Simulation summary

compound, symmetry, case, method, remark, result, experimental value
B2 iron monoaluminide, -, spin polarization neglected, r2SCAN, -, formation energy -0.1 eV/atom, "FeAl (Pm-3m): formation enthalpy = -50 kJ/mol, or -0.26 eV/atom (thermochemical measurement)"
As4Cd2GeSn, I-4, interstitial H (H_i), a hydrogen-like model (on r2SCAN+rVV10's band mass), a hydrogen-like estimate, "defect's donor level by HSE06, below the conduction-band bottom 0.00 eV; defect's deepest level by HSE06, from the nearer band edge 0.00 eV", -
yellow-phase rubidium tin triiodide, Pnma, -, "derived from HSE06, and from the study of self-trapping (r2SCAN+rVV10, with the carrier's self-interaction removed)", -, calculated band gap less the depth of the self-trapped hole's level 1.89 eV, -
Hf2IrMo, Fm-3m, -, r2SCAN, -, density 15.34 g/cm³; energy above competing phases 12 meV/atom; cohesive energy 7.01 eV/atom; states at Fermi level 0.85 per eV per atom, -
B2Co2Y(001) slab, I4/mmm, slab: large, RPBE, -, adsorption energy of H2O by RPBE -0.68 eV; adsorption energy of NH3 by RPBE -0.81 eV; adsorption energy of H2O less that of NH3 by RPBE 0.121 eV, -
CuNi4Zn3, I4/mmm, -, r2SCAN, -, density 9.02 g/cm³; energy above competing phases 9 meV/atom; cohesive energy 3.55 eV/atom; states at Fermi level 0.36 per eV per atom, -
O6RhSr2Ta, I4/m, -, r2SCANh, -, formation energy -2.8 eV/atom, -
Ca4O5Zn, R-3m, -, an estimate of Ce³⁺'s light (PBEsol ΔSCF and a learned potential's force constants), -, estimated Stokes shift of Ce³⁺ 0.26 eV; estimated width of each of Ce³⁺'s two emission bands at 300 K 220 meV, -
Si2Ti2V, P4/mbm, -, r2SCAN, -, density 4.66 g/cm³; energy above competing phases 55 meV/atom; cohesive energy 5.42 eV/atom; states at Fermi level 0.40 per eV per atom, -
PPd2Pt, Pnma, -, r2SCAN, -, net magnetic moment 0.0 μB/atom, -
Rh2Sn2Ti, P-3m1, -, r2SCAN, -, density 8.93 g/cm³; energy above competing phases 48 meV/atom; cohesive energy 5.02 eV/atom; states at Fermi level 0.10 per eV per atom, -
CaCu4Sn2(310) slab, I4/mcm, -, RPBE, -, adsorption energy of O by RPBE -1.04 eV; adsorption energy of CO by RPBE -1.13 eV; adsorption energy of O less that of CO by RPBE 0.09 eV, -
Mg8S24SrZn15, P1, -, r2SCANh, -, calculated band gap 3.8 eV, -
W24Mo7Sn, Fm-3m, -, r2SCAN, -, bulk modulus 303 GPa, -
SiTi3, P4_2/n, -, r2SCAN, -, mean energy of a set of vacancies 2.63 eV, -
AgCdGaTe3(110) slab, I-42d, against: TiO2, "HSE06, as a correction to r2SCAN+rVV10", -, ionisation energy by HSE06 5.45 eV; electron affinity by HSE06 4.12 eV, -
N4OTi4, I4/m, -, r2SCAN+rVV10, -, formation energy -2.1 eV/atom, -
Bi2O10Se3, C2/c, substitutional Te on the Se site (Te_Se), "r2SCAN, against HSE06's band edges", -, "defect's donor level, below the conduction-band bottom 4.17 eV; defect's acceptor level, above the valence-band top 2.76 eV; defect's deepest level, from the nearer band edge 2.23 eV; peak of the defect's emission 3.12 eV; defect's classical barrier to capture 2.32 eV", -
La3Ru2Ge4, C2/m, -, r2SCAN+rVV10, -, volume 22 Å³/atom, -
CaO8Si3Zn, P-1, -, r2SCAN, -, bulk modulus 84 GPa, -
F5SrY, C2/c, -, r2SCAN+rVV10, -, elongation of the equilibrium shape 1.13; flatness of the equilibrium shape 1.06; share of the equilibrium shape on its main form of face 22 %; mean surface energy of the equilibrium shape 0.764 J/m²; formation energy of a 5 nm particle -4.355 eV per atom; sphericity of the equilibrium shape 0.93, -
Mo2O9Zn3, P2_1/m, -, r2SCAN, -, formation energy -1.9 eV/atom, -
Ge3In2MgTe2, C2, -, r2SCAN, -, bulk modulus 42 GPa, -
GaRhTa(100) slab, Pnma, -, r2SCAN, -, work function 4.2 eV, -